[G0W0@PBE] cubic vacancy-ordered double perovskite rubidium hexaiodotellurate(IV), on the r2SCAN+rVV10 structure: theoretical electronic band gap = 2.00 eV [experiment: Rb2TeI6 (P4/mnc): optical gap = 1.43 eV (optical)]
[PET-OMat, Reuss's bound at 300 K, on a structure that the potential relaxed and DFT didn't] m-zirconium(IV) oxide: bulk modulus K = 183 GPa [experiment: bulk modulus = 159 GPa (powder, 298 K, synchrotron X-ray diffraction under hydrostatic pressure)]
[BEEF-vdW] rock-salt scandium(III) nitride in Fm3̄m, cubic: lattice constant a = 4.517 Å [experiment: a = 4.501 Å (rock-salt, relaxed)]
[AM05] tetragonal dimanganese antimonide: lattice constant a = 3.885 Å, length of lattice vector c = 5.939 Å [experiment: a = 4.09, c = 6.57 Å (C38 type)]